Calculations on AlB2-type chromium diboride with r²SCAN (remark: doubtful; without LO-TO splitting) yield an ω_max(Γ) of 888 cm-1.
Calculations on β-gallium(II) sulfide (P63/mmc, No. 194) (shear strain of +6.75% between the [11-20] and [1-100] directions) with HSE06+D3 yield a computed Eg of 2.25 eV. When unstrained GaS (beta polytype, hexagonal, P63/mmc) is measured, the band gap is 2.59 eV (77 K).
Calculations on Au1 Ga1 Sc1 (C2/m, No. 12) with TM (remark: doubtful: it includes the strain energy of another functional's geometry) yield an energy relative to the P-6m2 phase of 17.30 meV per atom.
With GGA-PBEsol, we obtain for Ca1 F1 O1 (C2/m, No. 12) a θD from the mean sound velocity of 523.2 K.